Calculated properties

Compound; Space group; System; Functional; Remark; Volume per atom [Å³/atom]; experimental value
Al4SnSiSe2; I-4; -; mBEEF; -; 25.0; -
Al₄LaMg; F-43m; -; HSE06 hybrid DFT; -; 20.9; -
Hf2SnS4Te2; P3m1; -1.6% biaxial strain in the (0001) plane; r²SCAN+D3(BJ); -; 24.7; -
CuMn₇O₈; P4/mmm; -; HSE06 hybrid DFT; not the ground state; 10.8; -
C₄NV₄W; R-3m; -; GFN1-xTB (tight binding); -; 8.8; -
NiZr₃; Pm-3n; -; OFR2; -; 19.1; -
YSc4BN6; P2/m; -; DFT (PBEsol); -; 11.1; -
Co₃FePd; P1; Cm atomic arrangement; EAM (force field); -; 12.1; -
Ag3AsO4; P-43n; at 6 GPa; r2SCAN meta-GGA; -; 13.7; Ag3AsO4 (P-43n) at ambient pressure: volume 14.31 Å³/atom (diffraction)
Al₂As₃In₄Sb₃; P-4m2; -; r²SCANh; -; 29.5; -
CdFeC2O6; R-3; -; r2SCAN meta-GGA; -; 10.5; -
Hf₄SSe₉Ti; Cm; -; rev-vdW-DF2; -; 23.9; -
FeSi-type MnSi; -; -; DFT (PBEsol); -; 11.2; volume 11.82 Å³/atom (diffraction)
Co₄CuPt₅; P4/mmm; (001)-plane biaxial strain: +2%; r2SCAN meta-GGA; -; 13.6; -
HfN₂NbZr; R3m; -; PET-OMat-S (machine-learned potential); -; 13.7; -
InAl3N4; Pm; +3% biaxial strain in the (001) plane; DFT (PBEsol); -; 12.1; -
F₄Gd₃S₂; I4/mmm; -; r2SCAN meta-GGA; -; 16.5; -
Cu2SnTe3; Cmc21; -1% biaxial strain in the (001) plane; MACE-MPA-0 (machine-learned potential); -; 29.2; -
Zr3Au2In; P4/mmm; +1% uniaxial strain along [001]; DFT (PBEsol); -; 19.7; -
SbSc; Pm-3m; -; rSCAN; -; 23.7; SbSc (Fm-3m): volume 25.05 Å³/atom (diffraction)
LaAgGe2Al; I-4m2; -; PBEsol+D3; -; 19.8; -
Mg₃O₆Sn₂Zn; P4mm; under an applied pressure of 3 GPa; HSE06+D3; -; 14.5; -
corundum-type Mg₄O₉Ta₂; -; under an applied pressure of 6 GPa; HSE06 hybrid DFT; -; 10.4; Mg4O9Ta2 (P-3c1) at ambient pressure: volume 10.82 Å³/atom (diffraction)
AsBa₂Cu₂F₂Sb; P4mm; (001)-plane biaxial strain: +2.4%; DFT (PBEsol); -; 21.4; -